## BeCd3Hg3S7 in R3m
PET-OMat-S (machine-learned potential) results
remark: without LO-TO splitting
highest zone-center phonon: 593 cm⁻¹

## rock-salt BaS in Fm-3m
DFT (LDA) results
remark: without LO-TO splitting
highest zone-center phonon: 154 cm⁻¹
measured: highest zone-centre phonon = 150 cm⁻¹ (infrared reflection TO mode)

## HfSiC2 in P63mc, +0.5% biaxial strain in the (10-10) plane
DFT-PBEsol results
volume: 13.1 Å³ per atom

## NaNiO2 in Cmcm, spins alternating (001) planes
DFT-PBEsol results
largest spin moment on one atom: 0.689 μB
energy relative to the ferromagnetic start: -2.58 meV per Ni atom
measured: NaNiO2 (monoclinic Jahn-Teller distorted layered structure, C2/m): ordered moment = 1 μB (powder, for Ni, neutron diffraction)

## titanium trifluoride, two-dimensional crystal, in-plane εxx = εyy = +2%
HSEsol results
remark: doubtful: this k-mesh is coarse for a metal
ionization energy: 6.83 eV

## monoclinic AuInCl₄ in No. 12, P = 1 GPa
PBE+D3(BJ) results
remark: doubtful
hole mass (harmonic mean over directions): 2.991 m_e

## MoTaSe₄, two-dimensional crystal, with the lattice vectors of HfTaSe₄
DFT-PBE results
mean distance to the nearest neighbour: 2.614 Å
height between the outermost atoms: 3.170 Å
mean distance from the Mo site to its 6 nearest neighbours: 2.610 Å

## rhombohedral ordered Cd₀.₅Hg₀.₅S in No. 160, with the lattice vectors of MgHgS₂
GLLB-SC results
hole mass (harmonic mean over directions): 0.231 m_e

## rhombohedral Ca₂Hg₃Ge in No. 166
DFT-PBE results
formation energy: -0.30 eV per atom

## trigonal HgMg₃S₂Se₂ in No. 156, under biaxial strain of -3% in the (112̄0) plane
DFT (LDA) results
energy relative to the unstrained cell: 8.705 meV/atom
mean in-plane stress, positive in tension: -1.727 GPa

## tetragonal Ga₃AsSb₂ in No. 119, uniaxial [001] strain of -2.4%
DFT-r2SCAN results
remark: doubtful: the differences between the cells may be largely numerical noise or rounding; without LO-TO splitting
highest zone-center phonon: 244 cm⁻¹

## orthorhombic CoPt₂Ni in No. 65
DFT-PBEsol results
remark: not the ground state
volume: 12.9 Å³ per atom